According to r2SCAN+U, FeAsO4 in P-421m has a mass per unit volume of 5.52 g/cm^3 and a decomposition energy (negative if stable) of 48 meV atom⁻¹. Experiment gives FeAsO4 (monoclinic, P21/c) a density of 4.32 g/cm³ (single crystal, specific gravity).

At the r2SCAN+U level, TlCoF6 in Fm-3m shows a magnetic moment per atom of 0.00 μB per atom.

According to r2SCAN+U, MnV3O6 in P1 has a V/N of 10.3 Å^3/atom.

According to PBEsol, CoNi3N in Pm-3m (compare: elements) has a volume calculated with the PBEsol functional of 10.02 Å^3/atom, an energy of formation ΔE_f (GGA-PBEsol) of 0.121 eV per atom and a largest magnetic moment on any atom in GGA-PBEsol of 1.95 μB.

At the r²SCAN level, Ti3Mn2Sb3O in P63/mcm shows a magnetic moment per atom of 0.00 μB per atom.

At the r²SCAN level, LiMnO4 in Cmcm shows a mass per unit volume of 2.93 g/cm^3, a decomposition energy (negative if stable) of 146 meV atom⁻¹ and a cohesive energy E_c of 4.20 eV per atom.

At the r2SCAN+D4 level, (AsBr2Cl2)(BrCl2) in Cmm2 shows a ΔE_f of -0.40 eV per atom.

At the HSE06 level, BiN in P4/nmm shows a theoretical smallest direct gap of 0.42 eV.

According to r2SCAN+D4, Li2PtS2 in C2/m has a V/N of 16.4 Å^3/atom.

According to LDA against the same mixture, Pb2HfTiO6 in R3m (compare: mixture) has a LDA energy relative to the mixture of competing phases of 7 meV atom⁻¹.

At the r²SCAN level, BaCu2O2 in I-42d shows a ΔE_f of -1.45 eV per atom.

At the PBE level, K2LiScBi2 in Ibam shows a V/N of 34.8 Å^3/atom.

According to r2SCAN+rVV10, Tl2O in R-3m has a V/N of 22.6 Å^3/atom. Measurements on it find a volume of 22.51 Å³/atom (diffraction).

According to r²SCAN, VMnPd2 in I4/mmm has a ΔE_f of -0.38 eV per atom.

At the PBEsol level, Co8TiS8 in Fm-3m shows a maximum atomic magnetic moment μ_max of 0.56 μB, a saturation magnetization of 0.00 T, a spin polarization ratio at the Fermi energy (absolute value) of 0.0 % and an energy gain of the FM state over the most stable alternative spin configuration of -17 meV per magnetic atom.

At the r²SCAN level, Li3NbO4 in I-42m (no spin) shows a mass per unit volume of 3.26 g/cm^3 and a cohesive energy E_c of 5.40 eV per atom.

According to r2SCAN+U, Sr5Fe2MoO12 in R3 has a mass per unit volume of 5.17 g/cm^3 and a decomposition energy (negative if stable) of 82 meV atom⁻¹.

At the r2SCAN+rVV10 level, NaH4BO4 in Pba2 shows a mass per unit volume of 2.13 g/cm^3, a decomposition energy (negative if stable) of 19 meV atom⁻¹ and a cohesive energy E_c of 4.45 eV per atom. In the lab, NaH4BO4 (triclinic, P-1) shows a density of 1.91 g/cm³ (specific gravity).

At the r²SCAN level, Th3Be2Si2C in R-3m shows a mass per unit volume of 8.49 g/cm^3, a cohesive energy E_c of 5.92 eV per atom and a DOS at the Fermi level of 0.20 per eV per atom.

At the PBEsol level, Ta6Ni16Si7 in Fm-3m shows a full-QHA α_V/3 at room temperature (PBEsol) of 8.8 ppm/K and a magnitude ratio of negative to positive mode contributions to the CTE at room temperature (PBEsol) of 0.0 %.

At the r2SCAN+rVV10 level, BaFeN in P4/nmm shows a maximum atomic magnetic moment μ_max of 2.55 μB, a saturation magnetization of 0.00 T, a spin polarization ratio at the Fermi energy (absolute value) of 0.0 % and an energy gain of the FM state over the most stable alternative spin configuration of -79 meV per magnetic atom.

According to r2SCAN+U, Mn2VO4 in C2/c has a theoretical electronic band gap of 1.15 eV.

At the r2SCAN+U level, Li2Co2(SO4)3 in C2 shows a theoretical smallest direct gap of 4.03 eV.

At the LDA level, TlYSe2 in P63/mmc shows a magnetic moment per atom of 0.00 μB per atom.

According to r²SCAN, BaZnTl in P63/mmc has a mass per unit volume of 7.00 g/cm^3, a decomposition energy (negative if stable) of 80 meV atom⁻¹, a cohesive energy E_c of 2.20 eV per atom and a DOS at the Fermi level of 0.60 per eV per atom.

According to r²SCAN, Nb3Mn2FeB3 in Cmcm has a magnetic moment per atom of 0.00 μB per atom.

At the PBEsol level, YbCo6Ge6 in P6/mmm shows a f → unoccupied band transition energy within Hubbard-I of 5.5 eV.

At the r²SCAN level, Rh2Sb3P3 in R-3 shows a V/N of 20.6 Å^3/atom.

At the PBE level, K3AlSb2 in Ibam shows a theoretical smallest direct gap of 0.85 eV.

According to r2SCAN+U, TlCuTiF7 in P-1 has a ΔE_f of -2.76 eV per atom.

According to r2SCAN+rVV10, IrTe2I in Iba2 has a V/N of 28.3 Å^3/atom.

At the r²SCAN level, thortveitite-type Mn2P2O7 shows a theoretical electronic band gap of 3.40 eV.